First-principles data

Calculations on Th2N2Se (space group P-3m1) (+2% [1-100] uniaxial strain, lateral dimensions fixed) with HSE yield a theoretical VBM–CBM gap of 2.40 eV. Calculations on CdMgS2 (space group P-4m2) with HSE yield a theoretical VBM–CBM gap of 3.01 eV. With HSE, we obtain for rhombohedral CuScO2 (uniaxial strain ε = -2.4% along [0001]) a theoretical VBM–CBM gap of 3.61 eV. In experiments on unstrained CuScO2 (3-layer polytype, R-3m), the optical gap is 3.88 eV (powder, UV-vis absorption spectra). With HSE, we obtain for Cd2PbSeTe2 (space group Cm) (+1.5% [010] uniaxial strain, lateral dimensions fixed) a theoretical VBM–CBM gap of 1.75 eV.